Computed values

Ni3PdB2 in Fmm2, (110) surface, no spin; DFT (r2SCAN); electron work function: 4.8 eV
MgCu2Si2 in I4/mmm, no. 139, (114) face; DFT-PBEsol; electron work function: 4.6 eV
Ni4GeSi in Pnma, (001) surface, no spin; DFT (r2SCAN); electron work function: 4.8 eV
Ac2SeS in R-3m, (10-14) surface; DFT (r2SCAN); electron work function: 1.9 eV
Sc6ThHf7N14 in R-3, no. 148, (3-1-24) face; DFT (r2SCAN); electron work function: 1.8 eV
Ti6Ru6OsAl in R-3, no. 148, (11-20) face; DFT (r2SCAN); electron work function: 4.3 eV
kagome FeSn in P6/mmm, (0001) surface; DFT (r2SCAN); electron work function: 4.7 eV; vs experiment: FeSn (hexagonal kagome (alternating Fe3Sn and Sn2 layers), P6/mmm): work function = 4.1 eV (film, (0001) face, secondary electron cut-off photoemission)
Fe2PtB2 in Cmmm, no. 65, (131) face; DFT (r2SCAN); electron work function: 4.8 eV